First-principles data

Q: What does rev-vdW-DF2 give for W2Re2SSe7 (space group P3m1)?
A: The volume is 20.0 Å³ per atom.

Task: estimate the DFT-PBEsol result for Ni3AgIn2 (space group I4mm).
Answer: volume 15.5 Å³ per atom

Q: What does PET-OMat-S (machine-learned potential) give for ZrN (space group #194)?
A: The volume is 12.6 Å³ per atom.
In experiments on ZrN (Fm-3m), the volume is 11.99 Å³/atom (diffraction).

Q: What does rev-vdW-DF2 give for ordered PbS0.5Se0.5 (space group #38)?
A: The volume is 27.3 Å³ per atom.

Q: What does DFT (LDA) give for ordered Cd0.75Zn0.25Te0.5Se0.5 (space group #35) (+0.75% uniaxial deformation along [010])?
A: The volume is 28.6 Å³ per atom.

Task: estimate the DFT-PBEsol result for W2NbCN2 (space group #6).
Answer: volume 11.0 Å³ per atom

Task: estimate the MACE-MPA-0 (machine-learned potential) result for B4N3P (space group #8).
Answer: volume 7.5 Å³ per atom

Q: What does MACE-MPA-0 (machine-learned potential) give for SrPbTi2O6 (space group #123)?
A: The volume is 12.4 Å³ per atom.

Task: estimate the DFT-PBE result for wurtzite AlSb.
Answer: volume 30.2 Å³ per atom
In the lab, AlSb (F-43m) shows a volume of 28.86 Å³/atom (diffraction).

Q: What does DFT-PBE give for W2MoO9 (space group #65) (-1.6% uniaxial deformation along [001])?
A: The volume is 15.1 Å³ per atom.

Task: estimate the DFT-r2SCAN result for ZrNb2N3 (space group #139).
Answer: volume 11.3 Å³ per atom

Q: What does DFT-PBE give for Mg7V (space group #139)?
A: The volume is 21.5 Å³ per atom.

Q: What does CHGNet 0.3.0 (machine-learned potential) give for ordered W2Ga0.5Al0.5C (space group #187) (+1% uniaxial deformation along [0001])?
A: The volume is 13.4 Å³ per atom.

Q: What does PET-OMat-S (machine-learned potential) give for MgTaNbO6 (space group #102)?
A: The volume is 11.8 Å³ per atom.

Task: estimate the DFT-PBE result for beta-AlCo.
Answer: volume 11.7 Å³ per atom

Q: What does PET-OMAD-S+D3(BJ) (machine-learned potential) give for SnF2Br2 (space group Cmmm)?
A: The volume is 26.6 Å³ per atom.

Q: What does MACE-MPA-0 (machine-learned potential) give for Li2SrNb2O7 (space group #139) (+1.5% biaxial strain parallel to (001))?
A: The volume is 12.6 Å³ per atom.
When unstrained Li2SrNb2O7 (I4/mmm) is measured, the volume is 11.76 Å³/atom (diffraction).

Task: estimate the DFT-PBEsol result for ZrTa2C3 (space group P2/m).
Answer: volume 11.4 Å³ per atom

Task: estimate the vdW-DF2 result for RuIrO4 (space group #65) (-1.5% biaxial strain parallel to (100)).
Answer: volume 11.2 Å³ per atom

Task: estimate the DFT-PBE result for NaTlO2 (space group #166).
Answer: volume 14.1 Å³ per atom

Q: What does DFT-r2SCAN give for B2 TaRu (space group Pm-3m)?
A: The volume is 15.8 Å³ per atom.
Measurements on it find a volume of 16.19 Å³/atom (diffraction).

Q: What does DFT (LDA) give for CoCuAg2 (space group #123)?
A: The volume is 13.3 Å³ per atom.

Q: What does PET-OMat-S (machine-learned potential) give for Ti3NbCo8 (space group P-4m2) (-1% uniaxial strain along [110])?
A: The volume is 12.3 Å³ per atom.

Task: estimate the PBE+U result for Mg2CrPO6 (space group Cmcm).
Answer: volume 12.6 Å³ per atom

Q: What does DFT-r2SCAN give for ordered Hf0.2Ti0.8N (space group #87) (-1.5% biaxial strain parallel to (100))?
A: The volume is 9.8 Å³ per atom.

Q: What does GFN1-xTB (tight binding) give for NbW2MoS8 (space group #25) (-1% biaxial strain parallel to (010))?
A: The volume is 16.7 Å³ per atom.

Task: estimate the PBE+D3(BJ) result for ordered W0.5Mo0.5SSe (space group #156) (pressurized to 2 GPa).
Answer: volume 17.9 Å³ per atom

Q: What does MACE-MPA-0 (machine-learned potential) give for TiNbS4 (space group Cmmm)?
A: The volume is 20.1 Å³ per atom.

Q: What does DFT-PBEsol give for Ru3Ga4 (space group #12) (-1% biaxial strain parallel to (100))?
A: The volume is 16.1 Å³ per atom.

Q: What does GFN1-xTB (tight binding) give for ordered WS0.25Se1.75 (space group #8) (-1.5% uniaxial deformation along [100])?
A: The volume is 18.4 Å³ per atom.

Task: estimate the DFT-PBE result for LuAl2GaO6 (space group R3).
Answer: volume 10.2 Å³ per atom

Task: estimate the DFT-PBE result for OsRuAs4 (space group P2/m) (+0.75% uniaxial strain along [001]).
Answer: volume 17.4 Å³ per atom